Compound & Space group & Case & Method & Remark & Result & experimental value \\
\hline
CrRh2(101) surface & I4/mmm, No. 139 & 12.9 Å film & vdW-DF-C09 & - & density of states within about 0.2 eV of the Fermi energy 1.062 states/eV per atom & - \\
Sr3Au2Sn2(001) surface & C2/m, No. 12 & 15.1 Å film & optPBE-vdW & - & E_vac − EF 3.46 eV & - \\
MnFe8Pt2Pd & Pm, No. 6 & neutral Fe on the Pt site (FePt) (next to 11 Fe and 1 Mn), 24-atom cell & DFT (PBEsol) & not the ground state & density of states within about 0.4 eV of the Fermi energy 1.178 states/eV per atom; degree of spin polarisation around EF -21.58 %; M_tot per cell 52.14 Bohr magnetons; maximum spin magnetic moment on a single atom 3.124 Bohr magnetons & - \\
Mg3CdZn2S6 & Cm, No. 8 & Al replacing Mg (AlMg) (site 1 of 3), 1 in 9 & DFT (PBEsol) & - & substitutional energy 2.03 eV & - \\
ScCl & R-3m, No. 166 & two-dimensional crystal, 1 layer & rev-vdW-DF2 & - & density of states within about 0.2 eV of the Fermi energy 1.830 states/eV per atom & - \\
orthorhombic InS & Pnnm, No. 58 & Pb replacing S (PbS), 1 in 16 & hybrid DFT (HSE06) & doubtful & computed largest Eg near the Fermi energy 0.587 eV & undoped InS (orthorhombic, Pnnm): band gap = 2.11 eV (single crystal, 10 K, optical absorption) \\
Sn3S4Se2 & C2/m, No. 12 & two-dimensional crystal, 2 layers & SevenNet-l3i5+D3(BJ) (machine-learned potential) & - & cleavage energy 0.33 J/m² & - \\
Sr2Ir3PtGa4 & P-4m2 & neutral Pt-on-Ir antisite (4-fold site), 30-atom cell & DFT (r2SCAN) & - & density of states within about 0.4 eV of the Fermi energy 0.376 states/eV per atom & - \\
La3GeS2(11-20) surface & P-3m1, No. 164 & 8.5 Å film & hybrid DFT (HSE06) & - & E_vac − EF 2.85 eV & - \\
Au2Cu(010) surface & Pnma, No. 62 & 8.0 Å film & DFT (PBEsol) & doubtful: the k-mesh, or the interpolation on it, may be too coarse & E_vac − EF 4.96 eV & - \\
FeB & Cmcm, No. 63 & Be replacing Fe (BeFe), 1 in 12 & DFT (PBEsol) & - & substitutional energy 0.43 eV & - \\
Ge8Se2TeS5 & Cm & - & evGW@r²SCAN & doubtful & computed band gap 0.39 eV & - \\
Ir2HgO6 & P-31m, No. 162 & neutral vacant O site (VO), 27-atom cell & DFT (r2SCAN) & - & density of states within about 0.4 eV of the Fermi energy 0.511 states/eV per atom; degree of spin polarisation around EF -9.86 %; maximum spin magnetic moment on a single atom 0.981 Bohr magnetons & - \\
Cs6TeSO8F2 & F-43m & - & evGW0@PBEsol & - & computed band gap 6.13 eV & - \\
TiCo4Au & F-43m, No. 216 & Nb replacing Ti (NbTi), 1 in 4 & DFT (r2SCAN) & doubtful & substitutional energy 0.51 eV & - \\
Sn4GeSe10 & P-3m1, No. 164 & neutral interstitial Li (Li(i)), 45-atom cell, from the pure elements & DFT-LDA & doubtful: it includes the strain energy of another functional's geometry & ΔEf -1.98 eV & - \\
RbNaHg2Br6(11-20) surface & R-3, No. 148 & 10.7 Å film & HSE12s+SOC & doubtful: the cells may differ in a second way, such as a distortion that only some of them made, so their differences needn't come from the stated change & computed band gap 3.83 eV & - \\
SrPt2CuSi2 & - & film with its surfaces parallel to the (10-10) planes, about 11 Å thick (on the ordered crystal's own axes), with Pd for the outermost Pt & DFT (PBEsol) & - & E_vac − EF 4.44 eV & - \\
Mo3B2 & P4/mbm, No. 127 & Y replacing Mo (YMo) (12-fold site), 8.33% Y & SCAN+rVV10 & - & density of states within about 0.4 eV of the Fermi energy 0.488 states/eV per atom & - \\
FeIn2Se4 & I-4, No. 82 & Bi replacing Fe (BiFe), 1 in 5 & DFT (PBEsol) & - & density of states within about 0.4 eV of the Fermi energy 0.332 states/eV per atom; degree of spin polarisation around EF -95.71 %; M_tot per cell 15 Bohr magnetons; maximum spin magnetic moment on a single atom 3.073 Bohr magnetons & - \\
Cs2PdH2(001) surface & Pnnm, No. 58 & 16.3 Å film & hybrid DFT (HSE06) & - & electron affinity 0.95 eV & - \\
IrPt3Ni3(10-11) surface & R-3, No. 148 & 11.0 Å film & DFT (PBEsol) & - & magnetization M 0.35 Bohr magnetons per atom & - \\
Ga2PSb & P3m1 & (11-20) surface, 4.1 Å film & hybrid DFT (HSE06) & - & computed band gap 2.26 eV & - \\
Mg4Ta3MnN8 & R-3m, No. 166 & C replacing N (CN) (next to 3 Mg and 3 Ta), 1 in 16 & DFT (r2SCAN) & - & density of states within about 0.4 eV of the Fermi energy 0.222 states/eV per atom; degree of spin polarisation around EF 34.39 %; M_tot per cell 8.769 Bohr magnetons; maximum spin magnetic moment on a single atom 3.998 Bohr magnetons & - \\
Y3RhGa3Sn2 & P-62m & (10-10) surface, 12.4 Å film & DFT (r2SCAN) & - & surface energy 0.90 J/m² & - \\
Sc2NbB6 & P6/mmm, No. 191 & neutral Nb on the Sc site (NbSc), 27-atom cell, from the pure elements & hybrid DFT (HSE06) & doubtful: it includes the strain energy of another functional's geometry & ΔEf -0.19 eV & - \\
IrPt2 & P-3m1 & (10-10) surface, 12.0 Å film & hybrid DFT (HSE06) & - & density of states within about 0.2 eV of the Fermi energy 0.925 states/eV per atom & - \\
Zr2Sc4CoBi2 & Amm2, No. 38 & - & DFT (PBEsol) & - & density of states within about 0.4 eV of the Fermi energy 1.008 states/eV per atom & - \\
CsKMg2SbAs & Imm2, No. 44 & - & DFT-LDA & doubtful: it includes the strain energy of another functional's geometry & formation enthalpy -0.72 eV per atom & - \\
PtCu8(001) surface & I4/mmm, No. 139 & 5.4 Å film & DFT (PBEsol) & doubtful & density of states within about 0.2 eV of the Fermi energy 0.337 states/eV per atom & - \\
modified-fluorite RuO2 & - & Bi replacing Ru (BiRu), 25% Bi & DFT (r2SCAN) & - & density of states within about 0.4 eV of the Fermi energy 0.567 states/eV per atom & - \\
ScNbGe & - & (001) film, about 7 Å thick (on the ordered crystal's own axes) & BEEF-vdW & - & E_vac − EF 2.74 eV & - \\